Computed values

crystal; symmetry; system; theory; result; observed
ordered W0.5Mo0.5SeTe; P-6m2; -; rev-vdW-DF2; "lattice constant a 3.412 Å; lattice constant c 13.62 Å"; -
BaHfGe2Cl; Cc; -; DFT-PBEsol; "lattice constant a 16.27 Å; lattice constant b 5.374 Å; lattice constant c 6.048 Å; β of the conventional cell 102.9 °"; -
Cd3S2Se; P3m1; Ga_Cd (next to 3 S and 1 Se), 16.7% Ga doping; DFT-r2SCAN; "lattice constant a 4.232 Å; lattice constant c 10.10 Å; mean distance from the doped site to its 4 nearest neighbours 2.499 Å; change in volume per atom -1.468 %"; -
ZnCd2STe2; P3m1; -; DFT-PBEsol; "lattice constant a 4.322 Å; lattice constant c 10.61 Å"; -
W3Ta2C2N3; P3m1; -; DFT-PBEsol; "lattice constant a 2.908 Å; lattice constant c 14.22 Å"; -
Al2InP2As; P3m1; O_P (next to 1 Al and 3 In), substituted fraction x = 1/8; DFT-PBEsol; "lattice constant a 3.973 Å; lattice constant c 9.694 Å; mean distance from the doped site to its 4 nearest neighbours 2.217 Å; change in volume per atom -3.445 %"; -
GaTe (gallium telluride); -; Si_Ga (site 2 of 3) in a sheet, 16.7% Si doping; DFT-PBEsol; "lattice constant a 4.142 Å; lattice constant b 23.14 Å; height between the outermost atoms 5.435 Å; mean distance from the doped site to its 4 nearest neighbours 2.573 Å; change in area per atom 0.517 %"; -
InBr3 (indium bromide); C2/m; -; PBE+D3(BJ); "lattice constant a 6.771 Å; lattice constant b 11.72 Å; lattice constant c 6.720 Å; density 4.675 g/cm³; mean distance to the nearest neighbour 2.709 Å; β of the conventional cell 109.1 °"; a = 6.646, b = 11.641, c = 6.633 Å (diffraction, on the paper's own axes), density = 4.74 g/cm³ (298 K)
NaYF4; R-3m; Sc substituting for Y, 1 in 4; DFT-PBE; "lattice constant a 3.907 Å; mean distance from the doped site to its 8 nearest neighbours 2.198 Å"; -
Ta2O5 (tantalum oxide); Cmmm; F_O (site 2 of 3), 5% F doping; DFT-PBE; "lattice constant a 3.903 Å; lattice constant b 13.19 Å; lattice constant c 3.881 Å; mean distance from the doped site to its 3 nearest neighbours 2.236 Å; change in volume per atom 0.901 %"; -
VSe2 (vanadium selenide); P-3m1; -; PBE+D3(BJ); "lattice constant a 3.298 Å; lattice constant c 5.978 Å"; a = 3.36, c = 6.13 Å (CdI2 type (C6))
FeAs4 (iron arsenide); C2/c; -; DFT-PBEsol; "lattice constant a 5.469 Å; lattice constant b 11.04 Å; lattice constant c 11.83 Å; density 6.612 g/cm³; mean distance to the nearest neighbour 2.318 Å; β of the conventional cell 92.00 °"; -